AM05 predicts that SrCaScReO6 (space group F-43m) (1 + 1 superlattice) (remark: doubtful) has a magnetic moment per atom of 0.00 Bohr magnetons per atom. HSE06@PBE gives WMoSe4 (space group P-6m2) a calculated VBM–CBM gap of 1.20 eV. Measurements on Mo0.5W0.5Se2 (monolayer, P63/mmc) find an optical gap of 1.57 eV (monolayer, 300 K, photoluminescence). GGA-PBE predicts that an ultrathin sheet of Bi2SeTe2 (2L, parallel, top-layer Te over bottom-layer Se) (remark: doubtful) has an electron affinity χ of 5.23 eV. PBEsol+D3 predicts that an ultrathin sheet of SnZnTe2 has a calculated minimum direct band gap of 1.249 eV. GGA-PBEsol gives trigonal HgZnTe2 (space group P3m1) a formation energy from the elements of -0.23 eV per atom. PET-OMAD-S (machine-learned potential) gives rhombohedral B4AsPSb2 (space group R3m) (periodic 1/1 multilayer) an elastic stiffness coefficient c44 of 77.72 GPa, a polycrystalline Poisson's ratio ν (Hill average) of 0.220, a theoretical Vickers hardness (Hv, empirical model) of 12.58 GPa, a longitudinal sound velocity vl (polycrystalline) of 6.560 km s⁻¹, a transverse elastic wave velocity in the polycrystal of 3.932 km s⁻¹ and an elastic Debye temperature θD of 523.7 K. SCAN predicts that rock-salt AlP (space group Fm-3m) (remark: doubtful: it includes the strain energy of another functional's geometry) has a formation energy from the elements of -0.39 eV per atom. Experiment gives AlP (zinc blende, F-43m) a formation enthalpy of -167 kJ/mol, or -0.865 eV/atom (298 K). GGA-PBEsol gives trigonal MgCdZn2O4 (space group P3m1) (periodic 1/1 multilayer) a cell volume per atom of 12.9 Å³ per atom. optB88-vdW predicts that cubic Y6AlGaC2 (space group Fm-3m) (periodic 1/1 multilayer) has a formation energy from the elements of -0.55 eV per atom. PET-OMat-S (machine-learned potential) gives trigonal In2Al4As4BiP (space group P3m1) (periodic 1/1 multilayer) a cell volume per atom of 26.2 Å³ per atom. MS2 predicts that orthorhombic AlInGaP2As (space group Pmm2) (periodic 2/2 multilayer) has a direction-averaged hole mass mh (harmonic mean) of 0.249 m0. r²SCAN predicts that hexagonal HCaOCl (space group P63mc) has a cell volume per atom of 15.9 Å³ per atom. HSE predicts that a sheet of InS (two layers, turned 180°, S over a hollow) has a VBM depth below vacuum of 6.55 eV. PW91 gives an ultrathin sheet of CoTe2 (remark: doubtful: it includes the strain energy of another functional's geometry) a formation energy from the elements of -0.14 eV per atom. GGA-PBEsol gives hexagonal Ta2VN3 (space group P-6) a cell volume per atom of 10.5 Å³ per atom. LDA predicts that an ultrathin sheet of NiClBr (bilayer, 180° twist, Cl on top of Cl) has a highest spin moment of any atom of 1.334 μ_B and an interlayer binding energy of the bilayer of 0.181 J/m2. vdW-DF predicts that an ultrathin sheet of MoSeTe (2L, parallel, top-layer Te over bottom-layer Se) (remark: doubtful) has a VBM depth below vacuum of 5.73 eV. optB88-vdW gives monoclinic PtPdTe2Se2 (space group Pm) a cell volume per atom of 23.8 Å³ per atom. HSE predicts that tetragonal Zr2GeSiS2 (space group P-4m2) has a calculated VBM–CBM gap of 0.00 eV. LDA gives an ultrathin sheet of CoI2 (parallel-stacked bilayer with I directly above non-interfacial I) a mean density of states in a window of roughly ±0.2 eV centred on EF of 0.914 states/eV per atom, a spin polarization around the Fermi energy of 90.50 % and a highest spin moment of any atom of 0.844 μ_B. PBE+D3(BJ) gives an ultrathin sheet of In2SeS (bilayer, 180° twist, Se above a hollow site) (remark: doubtful) a VBM depth below vacuum of 6.00 eV. PET-OMat-S (machine-learned potential) gives AgNiPdSn (space group P3m1) a cell volume per atom of 19.0 Å³ per atom. SevenNet-l3i5+D3(BJ) (machine-learned potential) gives tetragonal Pb2HfZrO6 (space group P4mm) (periodic 1/1 multilayer) a formation energy from the elements of -2.55 eV per atom. rSCAN gives a sheet of CrPI a mean density of states in a window of roughly ±0.2 eV centred on EF of 0.515 states/eV per atom, a spin polarization around the Fermi energy of 100 % and a highest spin moment of any atom of 2.581 μ_B.